Simulation summary

DFT (r2SCAN) predicts that a (110) slab of NaLiBi2 in P4/mmm, no. 123 has a surface energy of 0.42 J/m².
DFT (r2SCAN) predicts that SrBi2Te4 in Pnma, no. 62 has a net magnetic moment of 0.00 μB per atom.
DFT (r2SCAN) predicts that Nb6RuZn in P4/mmm, no. 123 has a net magnetic moment of 0.00 μB per atom.
r²SCAN+rVV10 gives 2H-NbSe2 in P63/mmc (no spin) a volume of 22.5 Å³ per atom. Measurements on NbSe2 (P63/mmc) find a volume of 21.44 Å³/atom (diffraction).
DFT (r2SCAN) predicts that a (001) slab of BaCuSi2O6 in I4/mmm, no. 139 has an adsorption energy of whole CH4 in r2SCAN of -0.18 eV.
r²SCAN+rVV10 gives hexagonal La2O3 a shear modulus of 46 GPa and a Young's modulus of 122 GPa.
HSE06+D3 gives CuBeGaSe3 in Cm, no. 8 a formation energy of -0.68 eV per atom.
DFT (r2SCAN) predicts that a (0001) slab of SrInReO6 in P-31c, no. 163 has a surface energy of 0.65 J/m².
r²SCAN+rVV10 gives a (130) slab of Sr3Pd2Ga9 in Immm, no. 71 a surface energy of 1.01 J/m².
DFT (r2SCAN) predicts that the (100) surface of La3Pd4Ga7 in C2/m has a surface energy of 1.08 J/m².
r²SCAN+DMFT at 600 K with a fixed double counting gives hcp Ni in P63/mmc (double counting: fixed, kelvin: 600) a magnetic ions' share of the states at the poorer edge of the gap by DMFT, taken as 0 if there is no gap or a wide band sets it of 0.00 %.
r²SCAN+rVV10 gives Y6CuAg2 in P-62m, no. 189 a volume of 26.4 Å³ per atom.